r²SCAN+rVV10 predicts that lead chlorophosphate (P6_3/m, no. 176) has a V/N of 14.9 A^3/atom. Experimentally, it has a volume of 15.09 Å³/atom (diffraction).
HSE06+D3 predicts that barium nickel fluoride (Cmc2_1, no. 36) (remark: in its own antiferromagnetic order) has a net magnetic moment μ of 0.00 Bohr magnetons per atom.
vdW-DF-cx predicts that chromite (FeCr2O4) has a net magnetic moment μ of 0.14 Bohr magnetons per atom. Experiment gives it a saturation moment per atom of 0.1143 μB (powder).
PBEsol gives spinel manganese thiochromite (Fd-3m, no. 227) a vL of 5.72 km/s, a vT of 2.95 km/s and a θ_Debye of 380 K.
revPBE predicts that Gd(NO3)(OH)2 (P2_1, no. 4) (remark: it relaxed far from the starting structure) has a spin moment at the Gd site of 6.85 μ_B.
vdW-DF-cx gives hcp Dy (P63/mmc) a V/N of 30.1 A^3/atom. Experimentally, it has a volume of 31.53 Å³/atom (49 K, diffraction).
revPBE predicts that gillespite I (BaFeSi4O10) has a bulk modulus of 76 GPa. In the lab, BaFeSi4O10 (P4/ncc) shows a bulk modulus of 62 GPa (gillespite I (tetragonal), single crystal, isothermal, static compression).
rev-vdW-DF2 predicts that Ca3Cr2Si3O12 (Ia-3d, no. 230) has an a of 12.029 Å. In the lab, Ca3Cr2Si3O12 (Ia-3d) shows a = 11.988 Å (garnet).
LAK predicts that BaCu2GeS4 (P3_121, no. 152) has an E_form of -1.00 eV/atom.
B3LYP gives LaCu2 (P6/mmm, no. 191) an a of 4.411 Å and a c-axis length of 3.936 Å. Experimentally, LaCu2 (P6/mmm) has a = 4.345, c = 3.819 Å (diffraction).
HSE06+D3 gives Ti2CS (P6_3/mmc, no. 194) an E_form of -1.52 eV/atom.
PBE0 gives fluorite thorium dioxide an E_form of -4.08 eV/atom. Experimentally, ThO2 (Fm-3m) has a formation enthalpy of -1231 kJ/mol, or -4.253 eV/atom (fluorite, 298 K).
PBEsol gives rhombohedral boron carbide (R-3m, no. 166) a vL of 13.6 km/s, a vT of 8.29 km/s and a θ_Debye of 1397 K. In the lab, it shows a longitudinal speed of sound of 13.78 km/s (ceramic, hot pressed, 0.8% voids), a transverse speed of sound of 8.87 km/s (ceramic, ultrasonic) and a Debye temperature of 1370 K (calorimetric).
r2SCAN predicts that EuMg2Sb2 (P-3m1, no. 164) has an a of 4.701 Å and a c-axis length of 7.661 Å. In experiments on it, a = 4.686, c = 7.723 Å (trigonal CaAl2Si2-type, 300 K, powder XRD).
LC-ωPBE gives perovskite holmium cobaltite (lattice parameters and atomic positions from r2SCAN+U) (remark: 4f levels left out) a computed band gap Eg of 8.38 eV.
r2SCAN predicts that columbite nickel niobate has an E_form of -2.55 eV/atom.